DFT results

crystal & space group & system & functional & remark & result & measured \\
\hline
monoclinic Mg$_2$CdGeO$_4$ & Cm & - & PBEsol+D3(BJ) & doubtful: it includes the strain energy of another functional's geometry & E$_f$ -1.68 eV/atom & - \\
BaSrIn2 & R3m & - & r2SCAN+SOC & - & density of states within about 0.2 eV of the Fermi energy 0.320 states/eV per atom; ⟨v$_F$⟩ 2.144 10⁵ m/s & - \\
ilmenite CdSnO3 & R-3 & +2% uniaxial strain along [11-20] & r2SCAN+D3(BJ)-ATM & - & cell volume per atom 13.0 Å³/atom & - \\
trigonal Ta$_4$V$_6$GeSi & P$\bar{3}$m1 & - & PET-OMAD-S (machine-learned potential) & - & cell volume per atom 14.4 Å³/atom & - \\
HfSi5N8 & F-43m & - & GGA-PBEsol & - & static k value 14.7 & - \\
orthorhombic VIrCoNi & Pmmm & - & MACE-MPA-0 (machine-learned potential) & - & K$_0$ 263 GPa & - \\
orthorhombic MgGa$_2$SnN$_4$ & Pmm2 & - & HSE & doubtful: the k-mesh, or the interpolation on it, may be too coarse & 589 nm reflectivity 16.86 %; n(589 nm) 2.388; k (589 nm) 0.102 & - \\
trigonal TiW$_2$CrN$_4$ & P3m1 & -2.4% isotropic strain within the (0001) plane & CHGNet 0.3.0 (machine-learned potential) & - & cell volume per atom 9.4 Å³/atom & - \\
BaSr3O3 & Imm2 & -1% biaxial strain in the (001) plane & r²SCAN & - & cell volume per atom 27.6 Å³/atom & - \\
Ba3WO6 & Fm-3m & - & r²SCAN & - & average electron effective mass 0.69 m_e & - \\
tetragonal NaBrF & I4/mmm & with the lattice vectors of NaClF & WC & - & directional harmonic mean hole mass ⟨1/m$_h$*⟩⁻¹ 0.963 m_e & - \\
Pt7Cu & Fm-3m & +3% biaxial strain in the (001) plane & rMS-RPBEl & - & density of states within about 0.2 eV of the Fermi energy 1.274 states/eV per atom & - \\
B1 TaC & - & -2.4% isotropic strain within the (111) plane & LAK & - & cell volume per atom 11.0 Å³/atom & unstrained TaC (Fm-3m): volume 11.04 Å³/atom (diffraction) \\
monoclinic C$_{14}$H$_{18}$Ag$_2$Cl$_4$N$_2$ & C2/m & - & rVV10 & doubtful & directional harmonic mean hole mass ⟨1/m$_h$*⟩⁻¹ 2.644 m_e & - \\
tetragonal La$_2$Cu$_3$Sn$_6$ & I4mm & - & r²SCAN & - & density of states within about 0.4 eV of the Fermi energy 0.370 states/eV per atom & - \\
orthorhombic Be$_2$Ag$_4$SiGeSe$_8$ & Amm2 & - & HSE & - & calculated direct gap E$_g$,dir 1.071 eV & - \\
trigonal Ca$_2$ZnO$_3$ & P$\bar{3}$m1 & with the lattice vectors of Ca$_2$CdO$_3$ & HSE & - & calculated E$_{gap}$ 4.00 eV & - \\
cubic MoCo$_4$Pt & F$\bar{4}$3m & - & r²SCAN & doubtful: the run may have ended in a false, metastable or unconverged electronic or spin state & lowest ω$_{opt}$(Γ) (< 0 if imaginary) -246.7 1/cm & - \\
Ag2AlGaSe4 & I-4 & - & r²SCAN & - & E$_f$ -0.64 eV/atom & - \\
monoclinic C$_{10}$H$_8$I$_2$N$_2$Pt & C2/c & under 0.5 GPa & r2SCAN+D3(BJ) & doubtful & average electron effective mass 2.68 m_e & - \\
tetragonal Rb$_2$TeO$_2$F$_4$ & I4/m & -0.75% [100] uniaxial strain & GGA-PBEsol & - & cell volume per atom 19.1 Å³/atom & - \\
tetragonal NbB & I4$_1$/amd & under 10 GPa & GGA-PBEsol & - & density of states within about 0.2 eV of the Fermi energy 0.259 states/eV per atom & - \\
rhombohedral Ca$_6$MoWO$_{12}$ & R$\bar{3}$ & +1% [11$\bar{2}$0] uniaxial strain & PET-OMAD-S (machine-learned potential) & - & strain energy 0.584 meV atom⁻¹; σ (uniaxial, tension positive) 1.397 GPa & - \\
rhombohedral Ti$_2$PtNiSi$_2$ & R3m & +2.4% [11$\bar{2}$0] uniaxial strain & r²SCAN & - & average lateral strain -0.631 % & - \\
trigonal AlBNP & P3m1 & - & RPA@r2SCAN & - & E$_f$ -0.36 eV/atom & - \\
K2CuAuC4 & P4/mmm & - & PET-MAD-S 1.6+D3(BJ) (machine-learned potential) & - & E$_f$ 0.18 eV/atom & - \\
Ir7Al3 & C2/m & - & PET-OMat-S (machine-learned potential) & - & cell volume per atom 14.2 Å³/atom & - \\
monoclinic Ta$_7$Mo & C2/m & - & EAM (force field) & - & Voigt–Reuss–Hill shear modulus 73.21 GPa; E$_{Hill}$ 195.7 GPa; Hill-averaged Poisson ratio 0.337; longitudinal acoustic velocity (polycrystalline average) 4.308 km/s; polycrystalline shear wave velocity 2.138 km/s; Debye temperature derived from elastic moduli 274.3 K & - \\
hexagonal Ni$_3$Sb & P6$_3$/mmc & - & GGA-PBEsol & - & elastic stiffness constant C$_{33}$ 298.9 GPa; elastic stiffness constant C$_{44}$ 54.09 GPa; Hill-averaged Poisson ratio 0.348; longitudinal acoustic velocity (polycrystalline average) 5.298 km/s; polycrystalline shear wave velocity 2.555 km/s; Debye temperature derived from elastic moduli 369.1 K & - \\
Ag3Ru4 & R-3m & -1% biaxial strain in the (0001) plane & GGA-PBEsol & - & density of states within about 0.2 eV of the Fermi energy 0.979 states/eV per atom; strain energy 4.571 meV atom⁻¹; average of the two in-plane principal stresses (tension taken as positive) -5.112 GPa & - \\
monoclinic Rh$_7$Sn$_3$ & C2/m & under 9 GPa & TASK & - & density of states within about 0.2 eV of the Fermi energy 0.544 states/eV per atom & - \\
Mn4NiAl5 & P4/mmm & -2% biaxial strain in the (100) plane & PBEsol+DMFT & - & max. long-lived d moment (PM state) 2.398 μ_B; max. instantaneous d moment 2.857 μ_B & - \\